Computed values

With HSE06, corrected for spin-orbit coupling, we obtain for chalcopyrite CdSnAs2 (I-42d) a calculated E<sub>g</sub>^dir of 0.13 eV. As measured, it has a band gap of 0.26 eV (chalcopyrite, 0 K).

Calculations on InKO<sub>6</sub>Te<sub>2</sub> (Pnma) with DFT (PBE) yield a ΔE<sub>f</sub> of -1.32 eV/atom.

Calculations on hexagonal Laves phase Os<sub>2</sub>Y with DFT (PBE) yield a mean atomic volume of 18.1 A^3/atom.

Calculations on perovskite barium zirconium sulfide (Pnma) with revTPSS yield a mean atomic volume of 25.0 A^3/atom.

With PBEsol-1/2, we obtain for CdI2-type manganese(II) iodide (structure optimized with r2SCAN+rVV10+U) a calculated bandgap of 2.10 eV. Experimentally, MnI2 (P-3m1) has a band gap of 4.4 eV (film, 1 layer, scanning tunnelling microscopy and spectroscopy).

With optB88-vdW, we obtain for spinel cadmium chromium selenide a net spin moment of 0.86 μ_B/atom. Experimentally, it has a saturation moment per atom of 0.86 μB (spinel, 4.2 K).

Calculations on strontium peroxide (SrO<sub>2</sub>) (I4/mmm) with PBE0 yield a ΔE<sub>f</sub> of -1.92 eV/atom. Measurements on it find a formation enthalpy of -153.6 kcal/mol (298 K).

Calculations on gamma-copper(I) bromide (F-43m) with BEEF-vdW yield a ΔE<sub>f</sub> of -0.27 eV/atom. Measurements on CuBr (F-43m) find a formation enthalpy of -104.6 kJ/mol (sphalerite).